Calculated properties

gamma-GaSe (R3m) by HSE06 → calculated minimum direct band gap 1.84 eV, calculated band gap with SOC 1.82 eV [expt.: band gap 2.0 eV]
Dy3BiO3 (P-1, No. 2) by r²SCAN → bulk modulus 72 GPa
BeGa2O4 (Pnma, No. 62), carriers: holes by HSE06 → smallest eigenvalue of the HSE06 hole effective mass tensor 1.35 m₀, largest eigenvalue of the HSE06 hole effective mass tensor 2.09 m₀, assured DOS mass m_d* for holes from HSE06 1.47 m₀, valence band complexity factor N_v*K* from HSE06 0.9, assured p-type complexity factor at the HSE06 level 0.9, minimum same-k energy spacing between the topmost valence band and the next near the valence band maximum in HSE06 0.14 eV
CaRu4B4 (P42/n, No. 86) by PBEsol → density ρ 7.41 g cm⁻³, E_hull (compound itself excluded from the hull) 17 meV per atom, density of states at the Fermi level 0.87 per eV per atom
LiVRuSi (P4/nmm) by HSE06 → calculated electronic band gap 0.00 eV
AgBS2 (Ima2) by r2SCAN+rVV10 → shear modulus G 26 GPa, Young's modulus E 68 GPa
ScTi3B6C (R3m, No. 160) by r²SCAN → r2SCAN electron-phonon resistivity at room temperature in the lowest-resistivity direction 10.25 μΩ·cm, resistivity anisotropy ρ_max/ρ_min (r2SCAN) 1.19, r2SCAN electron-phonon resistivity at 77 K in the Ziman approximation 0.25 μΩ·cm, r2SCAN relative temperature coefficient of the electron-phonon resistivity, d(ln ρ)/dT, at room temperature 0.559 % per K, electron mean free time in the Drude model at room temperature 32.1 fs, ħω_p (r²SCAN) 3.75 eV
Ca3ReN3 (Cmcm, No. 63) by r²SCAN → density ρ 5.24 g cm⁻³, E_hull (compound itself excluded from the hull) -17 meV per atom, E_coh per atom 5.02 eV per atom, density of states at the Fermi level 0.31 per eV per atom
magnesium cobaltite (Imma, No. 74) by r²SCAN → E_f -1.74 eV per atom
KZr2SbSe6 (P-31m, No. 162), temperature: 600, bands: hse06, doping: 21 by Boltzmann transport at a constant relaxation time (r2SCAN's bands fitted to HSE06's, with spin-orbit coupling) → thermopower at 600 K for hole doping of 10²¹ cm⁻³ within the constant scattering time approximation 95 uV/K, conductivity effective mass m*_c at 600 K for a hole concentration of 10²¹ cm⁻³ 1.05 m₀, hole complexity factor at 600 K and p = 10²¹ cm⁻³ 2.1, peak thermoelectric power factor (PF) for holes at 600 K with a constant relaxation time of 10 fs 36.5 μW/(cm K²), best-axis power factor S²σ at optimal hole doping at 600 K for a relaxation time of 10 fs 54.7 μW/(cm K²), p-type power factor anisotropy at 600 K (best-axis peak over worst-axis value at the same doping) 93.8
copper aluminum ditelluride (I-42d, No. 122), carriers: holes by a model fitted to full electron-phonon transport (PBEsol, on bands fitted to HSE06's, with spin-orbit coupling) → maximum p-type power factor (direction-averaged, from a model fitted to full matrix elements) 20 μW/(cm K²)
rhombohedral Ca3SiO5 (R3m) by r²SCAN → proportion of the positive part of the thermal expansion coefficient α at room temperature cancelled by phonons with Grüneisen parameter γ < 0, from the r2SCAN functional 4 %, fully quasi-harmonic mean linear thermal expansivity at room temperature computed with r2SCAN 9.7 ×10⁻⁶ K⁻¹
Fe2Se3S(120) surface (Pmn21, No. 31), NM calculation by r2SCAN+rVV10 → IP 4.95 eV
Mg6Ge2C3 (C2/m, No. 12) by HSE06 → calculated minimum direct band gap 0.73 eV, density ρ 2.67 g cm⁻³, E_hull (compound itself excluded from the hull) 151 meV per atom
Mg2SeS (R-3m) by DD-r2SCANH with spin-orbit coupling → calculated electronic band gap 3.55 eV
Ti3W2ReSi12 (P2, No. 3) by r²SCAN → density ρ 7.08 g cm⁻³, E_hull (compound itself excluded from the hull) 32 meV per atom, E_coh per atom 5.61 eV per atom, density of states at the Fermi level 0.33 per eV per atom